Sb2AsSe [Cm]; r2SCAN+rVV10; atomic volume 26.1 Å³/atom
Sn0.619W0.381S2 [P-3m1], random mixed crystal; r2SCAN+rVV10; atomic volume 21.9 Å³/atom
Ni0.5Pt0.5Si [Pnma], random alloy; DFT-r2SCAN; atomic volume 13.6 Å³/atom
NpOAt [P4/nmm]; r2SCAN+rVV10; atomic volume 26.1 Å³/atom
AgGaS0.75Se1.25 [I-42d], random mixed crystal; DFT-r2SCAN; atomic volume 23.5 Å³/atom
Ti0.5Sc0.5Rh3 [Pm-3m], random alloy; DFT-r2SCAN; atomic volume 14.4 Å³/atom
U2O2Cl5 [Cmmm]; DFT-r2SCAN; atomic volume 27.0 Å³/atom
FeSb2 [Pnnm]; DFT-r2SCAN; atomic volume 21.1 Å³/atom [expt.: volume 20.32 Å³/atom (diffraction)]
FePdCl5 [C2/c]; r2SCAN+U+rVV10; atomic volume 26.1 Å³/atom
Ge0.375Sn0.625Se [Pnma], random mixed crystal; r2SCAN+rVV10; atomic volume 25.9 Å³/atom
BiSbTe3 [R3m]; r2SCAN+rVV10; atomic volume 34.0 Å³/atom
SrAg0.75Cu0.25As [P63/mmc], random mixed crystal; DFT-r2SCAN; atomic volume 24.3 Å³/atom
Nb2Al0.5Ga0.5C [P63/mmc], random mixed crystal; DFT-r2SCAN; atomic volume 14.5 Å³/atom
Nb1.75Mo0.25O5 [C2/c], random mixed crystal; DFT-r2SCAN; atomic volume 12.0 Å³/atom
TiIr1.5Zn1.5 [Pm-3m], random mixed crystal; DFT-r2SCAN; atomic volume 14.3 Å³/atom
CsPbPuS3 [P21/m]; r2SCAN+rVV10; atomic volume 30.7 Å³/atom
Zn0.745Cd0.255S [F-43m], random mixed crystal; DFT-r2SCAN; atomic volume 20.9 Å³/atom
Sn0.758Zr0.242Se2 [P-3m1], random mixed crystal; r2SCAN+rVV10; atomic volume 26.4 Å³/atom
RuAl0.733Ga0.267 [Pm-3m], random alloy; DFT-r2SCAN; atomic volume 13.3 Å³/atom
In2ZrI6 [R-3]; r2SCAN+rVV10; atomic volume 40.0 Å³/atom
Sb1.5In0.5S3 [Pnma], random mixed crystal; r2SCAN+rVV10 (remark: The cell didn't keep the structure that is given, since its atoms moved up to 1.0 Å from their sites, the atoms of one kind of site moved 0.91 Å together and it was strained by 12%, so its values are those of a distorted form); atomic volume 24.5 Å³/atom
AuSO4 [P-1]; r2SCAN+rVV10; atomic volume 14.1 Å³/atom [expt.: AuSO4 (Pbca): volume 14.71 Å³/atom (diffraction)]
Mo0.233Ta0.767B [Cmcm], random mixed crystal; DFT-r2SCAN; atomic volume 11.0 Å³/atom
brannerite-type MnV2O6; r2SCAN+U; atomic volume 11.3 Å³/atom [expt.: volume 11.39 Å³/atom (diffraction)]